Within LDA, a neutral Zn-on-Te antisite defect (next to 1 Cd and 3 Zn) in rhombohedral CdZnTe2 (space group No. 160) (biaxially strained by -3% in the (0001) plane ({111} in cubic notation), cell of 28 atoms) is found to have a calculated widest gap in the density of states around E_F of 0.235 eV and a calculated energy of the lowest unoccupied state relative to the highest occupied state of 0.235 eV.
monoclinic Ga6AlBAs8 (space group No. 6) was studied in sX-LDA, where its calculated widest gap in the density of states around E_F equals 0.743 eV and its calculated energy of the lowest unoccupied state relative to the highest occupied state equals 0.743 eV.
tetragonal Ga6AlP7 (space group No. 119) was studied in WC, where its calculated widest gap in the density of states around E_F equals 1.444 eV and its calculated energy of the lowest unoccupied state relative to the highest occupied state equals 1.444 eV.
A La substitutional on Sr (10-fold site) in tetragonal Sr3SiO5 (space group No. 140) (substituted fraction x = 1/12) was studied in CAM-B3LYP (remark: doubtful: the moment doesn't fit the electron count, so bands are partly filled on this k-mesh), where its calculated widest gap in the density of states around E_F equals 7.113 eV, its calculated energy of the lowest unoccupied state relative to the highest occupied state equals 0.000 eV, its net spin magnetization integrated over the cell equals 0.500 μ_B and its maximum atom-resolved spin moment equals 0.142 μ_B.
2H-MoTe2 (space group No. 194) was studied in rVV10, where its calculated widest gap in the density of states around E_F equals 0.678 eV and its calculated energy of the lowest unoccupied state relative to the highest occupied state equals 0.678 eV. In experiments on it, the band gap is 1.0 eV (single crystal, resistivity versus temperature).
A Sb substitutional on Bi in rhombohedral Sr3Bi2 (space group No. 148) (substituted fraction x = 1/12) was studied in PBE0+SOC (remark: doubtful: the k-mesh, or the interpolation on it, may be too coarse), where its calculated widest gap in the density of states around E_F equals 0.514 eV and its calculated energy of the lowest unoccupied state relative to the highest occupied state equals 0.514 eV.
A H substitutional on O in rhombohedral BaTiO3 (substituted fraction x = 1/21) was studied in HSE, where its calculated widest gap in the density of states around E_F equals 3.323 eV and its calculated energy of the lowest unoccupied state relative to the highest occupied state equals 0.000 eV. As measured, undoped BaTiO3 (P4mm) has a band gap of 3.2 eV.
P substituting for N (site 5 of 8) in YSc3Al4N8 (space group Cm) (3.12% P) was studied in DSH (remark: doubtful: the cells may differ in a second way, such as a distortion that only some of them made, so their differences needn't come from the stated change), where its calculated widest gap in the density of states around E_F equals 2.404 eV and its calculated energy of the lowest unoccupied state relative to the highest occupied state equals 2.404 eV.
A neutral missing S atom in trigonal Lu2O2S (space group No. 164) (supercell of 30 atoms) was studied in DD-PBE0+SOC (remark: doubtful), where its calculated widest gap in the density of states around E_F equals 1.901 eV. As measured, Lu2O2S (P-3m1) has an optical gap of 4.48 eV (at an unstated temperature, by diffuse reflectance, on a powder).
A neutral missing Se atom in tetragonal TlCuSe (space group No. 129) (supercell of 24 atoms) was studied in HSE, where its calculated widest gap in the density of states around E_F equals 0.599 eV and its calculated energy of the lowest unoccupied state relative to the highest occupied state equals 0.599 eV. In experiments on TlCuSe (P4/nmm), the band gap is 0.56 eV (polycrystal, doped, Arrhenius fit of Hall carrier density).
A Bi substitutional on Sb (next to 2 B and 2 Ga) in monoclinic Ga4BAs3Sb2 (space group No. 8) (substituted fraction x = 1/10) was studied in PBE0, where its calculated widest gap in the density of states around E_F equals 1.618 eV and its calculated energy of the lowest unoccupied state relative to the highest occupied state equals 1.618 eV.
Within DSH, a Ge substitutional on O (site 3 of 5) in y-Y2Si2O7 (substituted fraction x = 1/28) (remark: doubtful) is found to have a calculated widest gap in the density of states around E_F of 3.322 eV.